Simulation summary

compound  symmetry  case  method  remark  result  lab value
orthorhombic ordered Hf<sub>0.25</sub>Zr<sub>0.75</sub>O<sub>2</sub>  #71  -  PBE  -  V/N 13 Å^3/atom  -
orthorhombic PbSnTe<sub>2</sub>  #51  (001)-plane biaxial strain: +1%  PBEsol  -  E(ε) − E(0) 1.091 meV atom⁻¹; mean in-plane stress σ<sub>∥</sub> (positive = tensile) 0.604 GPa  -
rhombohedral YIn<sub>3</sub>N<sub>4</sub>  #166  -  PBE  -  theoretical density 7.542 g/cc; average nearest-neighbor distance 2.378 Å; a 3.389 Å; lattice parameter c 65.00 Å; ⟨d⟩ from the In site to its 6 NNs 2.377 Å  -
β-GaSe  #194  +3.38% shear deformation between [1-100] and [0001]  PBE+D3(BJ)  -  lowest optical-branch frequency at the BZ center (negative for an imaginary mode) 16.94 cm^-1  -
WVO4  P2/m  -0.75% uniaxial strain along [001]  PBE  -  near-Fermi-level density of states (DOS, window half-width ≈ 0.4 eV) 0.472 states/eV per atom; largest on-site spin moment 1.308 μ_B; E(ε) − E(0) 0.366 meV atom⁻¹; uniaxial stress (tension positive) -1.351 GPa  -
InGa2As3  P3m1  -  PET-OMat-S (machine-learned potential)  -  elastic modulus C<sub>44</sub> 28.21 GPa; ν (Hill average) 0.257; empirically estimated Vickers hardness 4.726 GPa; aggregate compressional wave velocity V<sub>P</sub> 4.316 km/s; aggregate shear-wave velocity V<sub>S</sub> 2.467 km/s; Θ<sub>D</sub> (elastic) 276.2 K  -
rock-salt CdS  -  -  LDA (VWN)  doubtful: it includes the strain energy of another functional's geometry  total energy per atom referenced to the wurtzite (B4) structure 71.24 meV atom⁻¹  -
ZrVC2  P4/mmm  -  PBEsol  -  Θ<sub>D</sub> (elastic) 797.7 K  -
rhombohedral SrSc<sub>2</sub>HfO<sub>6</sub>  #155  -  SevenNet-0 (machine-learned potential)  without LO-TO splitting  highest-frequency Γ mode without LO–TO splitting 714 cm^-1  -
orthorhombic CuZnS<sub>2</sub>  #26  -  SevenNet-l3i5 (machine-learned potential)  -  V/N 19 Å^3/atom  -
trigonal In<sub>5</sub>AlP<sub>5</sub>As  #156  [1-100] axis strained uniaxially by +2.4%  PET-OMAD-S (machine-learned potential)  -  E(ε) − E(0) 3.779 meV atom⁻¹; uniaxial stress (tension positive) 2.020 GPa  -
rhombohedral Bi<sub>2</sub>Se<sub>3</sub>  #166  (0001)-plane biaxial strain: +0.8%  PBE+D3(BJ)  -  a 4.178 Å; lattice parameter c 28.17 Å; theoretical density 7.660 g/cc; average nearest-neighbor distance 2.912 Å; minimum first-shell distance around Se 2.871 Å; maximum first-shell bond length around selenium 3.075 Å  unstrained Bi2Se3 (R-3m): a = 4.156, c = 28.736 Å (powder X-ray diffraction); unstrained Bi2Se3 (trigonal, R-3m): density = 7.4 g/cm³
orthorhombic Ru<sub>7</sub>Co  #38  -  PET-OMat-S (machine-learned potential)  -  V/N 13 Å^3/atom  -
LaFeAl2O6  P4/mmm  -  PBE  -  V/N 10 Å^3/atom  -
GeSSe  -  nanosheet, in-plane ε<sub>xx</sub> = ε<sub>yy</sub> = +2%  HSE06+D3(BJ)  doubtful  ionization potential (IP) 6.7 eV  -
hexagonal GaP  #186  in the GaAs lattice  SevenNet-l3i5+D3(BJ) (machine-learned potential)  -  lowest optical-branch frequency at the BZ center (negative for an imaginary mode) 91.17 cm^-1  -
AuInSn3  Cc  -0.5% biaxial strain in the (100) plane  revPBE  -  theoretical energy gap 0.0 eV  -
trigonal ZrMoN<sub>2</sub>  #164  -  PET-OMat-S (machine-learned potential)  -  elastic modulus C<sub>44</sub> 187.3 GPa  -
cubic Na<sub>3</sub>CaLuSe<sub>4</sub>  #215  -  PBE  -  hole effective mass m<sub>h</sub>* harmonically averaged over directions 1.129 m₀  -
Ni3Cu3Sn2  Pm  -1.5% uniaxial strain along [001]  PBEsol  -  near-Fermi-level density of states (DOS, window half-width ≈ 0.2 eV) 0.504 states/eV per atom; E(ε) − E(0) 1.494 meV atom⁻¹; uniaxial stress (tension positive) -2.479 GPa  -
tetragonal ordered CoGe<sub>0.5</sub>Si<sub>0.5</sub>  #123  in the Ru<sub>2</sub>GeSi lattice  SCAN  -  near-Fermi-level density of states (DOS, window half-width ≈ 0.2 eV) 0.315 states/eV per atom; average Fermi velocity 6.013 10⁵ m/s; spin polarization near the Fermi level 10.20 %; largest on-site spin moment 0.993 μ_B  -
SCl6  Im-3m  -  LDA  -  near-Fermi-level density of states (DOS, window half-width ≈ 0.2 eV) 0.962 states/eV per atom; elastic modulus C<sub>11</sub> 94.79 GPa; elastic modulus C<sub>12</sub> 11.41 GPa; elastic modulus C<sub>44</sub> -11.01 GPa  -
NiCu2Al2  R3m  -  EAM (force field)  doubtful: it relaxed to a cell whose proportions differ from the given one's by over 8%  elastic modulus C<sub>44</sub> 23.40 GPa; ν (Hill average) 0.358; aggregate compressional wave velocity V<sub>P</sub> 4.386 km/s; aggregate shear-wave velocity V<sub>S</sub> 2.062 km/s; Θ<sub>D</sub> (elastic) 288.9 K  -
orthorhombic SnWO<sub>5</sub>  #31  [001] axis strained uniaxially by +2.4%  PBE  -  theoretical energy gap 0.9 eV  -